Q: What does HSE06 give for TlAu<sub>2</sub>BiCl<sub>6</sub> [No. 148] (remark: doubtful: it relaxed to a cell whose proportions differ from the given one's by over 8%)?
A: The cell volume per atom is 32.7 Å^3/atom.

Q: What does PET-OMAD-S (machine-learned potential) give for Sc<sub>4</sub>In<sub>3</sub>N<sub>7</sub> [No. 139] (pressure: 3 GPa)?
A: The cell volume per atom is 11.6 Å^3/atom.

Q: What does r²SCAN give for lithium arsenate [No. 218] (biaxially strained by -3% in the (001) plane)?
A: The cell volume per atom is 9.8 Å^3/atom.

Task: estimate the r²SCAN result for In<sub>2</sub>Al<sub>3</sub>P<sub>4</sub>Sb [No. 8].
Answer: cell volume per atom 24.0 Å^3/atom

Q: What does PBEsol give for Ag<sub>2</sub>MgSiO<sub>4</sub> [No. 82] (pressure: 8 GPa)?
A: The cell volume per atom is 12.1 Å^3/atom.

Q: What does SevenNet-l3i5 (machine-learned potential) give for In<sub>2</sub>Ti<sub>2</sub>O<sub>7</sub> [No. 12] (biaxially strained by +1% in the (001) plane)?
A: The cell volume per atom is 14.3 Å^3/atom.

Q: What does PBEsol give for BiMoN3 [Ama2]?
A: The cell volume per atom is 15.3 Å^3/atom.

Q: What does rev-vdW-DF2 give for NTe [No. 63] (input structure: Cmcm, No. 63)?
A: The cell volume per atom is 19.1 Å^3/atom.

Q: What does r²SCAN give for LaY<sub>2</sub>Co<sub>4</sub>Ga<sub>2</sub> [No. 12]?
A: The cell volume per atom is 18.7 Å^3/atom.

Task: estimate the r²SCAN result for HfNiSi<sub>3</sub> [No. 65].
Answer: cell volume per atom 14.7 Å^3/atom

Task: estimate the r²SCAN result for Ti<sub>7</sub>Fe<sub>4</sub>Co<sub>2</sub> [No. 12] (pressure: 3 GPa) (remark: doubtful).
Answer: cell volume per atom 13.7 Å^3/atom

In the lab, C2H18CdN2O12S2 (P-1) at ambient pressure shows a volume of 9.09 Å³/atom (293 K, diffraction).
Q: What does r2SCAN+D3(BJ) give for C2H18CdN2O12S2 [P-1] (at 0.5 GPa)?
A: The cell volume per atom is 8.6 Å^3/atom.

Q: What does r²SCAN give for Ag4Co3IrTe8 [R-3m]?
A: The cell volume per atom is 25.7 Å^3/atom.

Q: What does HSE12s give for Pd<sub>7</sub>Cu [No. 69]?
A: The cell volume per atom is 14.6 Å^3/atom.

Q: What does HSE06 give for KBiZr<sub>2</sub>O<sub>6</sub> [No. 146]?
A: The cell volume per atom is 14.4 Å^3/atom.

Task: estimate the PBEsol result for K<sub>3</sub>TaSe<sub>3</sub>Te [No. 36].
Answer: cell volume per atom 33.3 Å^3/atom

Task: estimate the r²SCAN result for MoRu6Co [Cmm2] (-1.6% uniaxial strain along [010]).
Answer: cell volume per atom 13.3 Å^3/atom

Q: What does MACE-MPA-0 (machine-learned potential) give for Fe<sub>8</sub>Rh<sub>3</sub>Pt<sub>2</sub>Ni<sub>3</sub> [No. 38]?
A: The cell volume per atom is 13.0 Å^3/atom.

Task: estimate the HSE06 result for CeNiMg<sub>3</sub>Al [No. 63] (remark: doubtful: it relaxed to a cell whose proportions differ from the given one's by over 8%).
Answer: cell volume per atom 21.5 Å^3/atom

Task: estimate the HSE06 result for Sc2FeVO6 [R3] (-0.8% biaxial strain in the (0001) plane).
Answer: cell volume per atom 10.8 Å^3/atom

Task: estimate the HSE06 result for Ag8Al [I4/mmm].
Answer: cell volume per atom 17.4 Å^3/atom

Q: What does PBEsol give for YSc<sub>4</sub>GaN<sub>6</sub> [No. 10]?
A: The cell volume per atom is 11.5 Å^3/atom.

Q: What does r²SCAN give for SnTiSe<sub>4</sub> [No. 112]?
A: The cell volume per atom is 30.1 Å^3/atom.

Q: What does HSE06 give for Nb<sub>16</sub>CuPt [No. 65]?
A: The cell volume per atom is 17.3 Å^3/atom.

Task: estimate the GFN1-xTB (tight binding) result for Pb<sub>6</sub>CdSTe<sub>6</sub> [No. 160].
Answer: cell volume per atom 29.0 Å^3/atom

Q: What does PBEsol give for Co2Ru2GeSi [P4mm]?
A: The cell volume per atom is 13.2 Å^3/atom.

Task: estimate the SevenNet-l3i5 (machine-learned potential) result for CuSnBi [No. 166] (pressure: 6 GPa).
Answer: cell volume per atom 23.0 Å^3/atom

Q: What does LDA give for CrIr3 [Pm-3m] (-0.75% uniaxial strain along [111])?
A: The cell volume per atom is 13.2 Å^3/atom.

Task: estimate the PET-OMat-S (machine-learned potential) result for Pt<sub>7</sub>Ni<sub>4</sub> [No. 2] (biaxially strained by -1% in the (010) plane).
Answer: cell volume per atom 13.9 Å^3/atom

Task: estimate the r²SCAN result for Ga<sub>4</sub>In<sub>3</sub>P<sub>5</sub>As<sub>2</sub> [No. 160] (biaxially strained by +3% in the (0001) plane).
Answer: cell volume per atom 24.4 Å^3/atom

Q: What does rVV10 give for thiourea (CH4N2S) phase VI [Pnma]?
A: The cell volume per atom is 10.5 Å^3/atom.

Task: estimate the rMS-RPBEl result for Lu<sub>3</sub>ScSb<sub>4</sub> [No. 221] (under uniaxial strain of -1.5% in the [111] direction).
Answer: cell volume per atom 27.3 Å^3/atom